Simulation summary

Compound; Symmetry; Functional; Cell volume per atom [Å3/atom]; experiment
HfAg; P4/nmm; DFT (r2SCAN); 19.3; -
TiTa4Mo; P-1; hybrid DFT (HSE06); 17.5; -
Sr2SbBr; R-3m; hybrid DFT (HSE06); 37.3; -
Fe4Co3Mn; Pmmm; MEAM (force field); 11.7; -
Sc2GeTe; R3m; DFT-PBEsol; 22.7; -
CeTi2O6; P-31m; SevenNet-l3i5 (machine-learned potential); 12.4; CeTi2O6 (C2/c): volume 12.28 Å³/atom (diffraction)
BaCo2Ga5; Immm; DFT (r2SCAN); 18.6; -
Pt4Au4MgAg7; R3m; MACE-MPA-0 (machine-learned potential); 17.1; -
VS2H; R3m; optB88-vdW; 13.5; -
ordered Al0.5In0.5Br3; C2; r2SCAN+D3(BJ); 29.2; -
Rh2Cu5NiPd4; I4mm; PET-OMat-S (machine-learned potential); 13.4; -
SrScPd2Al; I-4m2; DFT-PBEsol; 21.2; -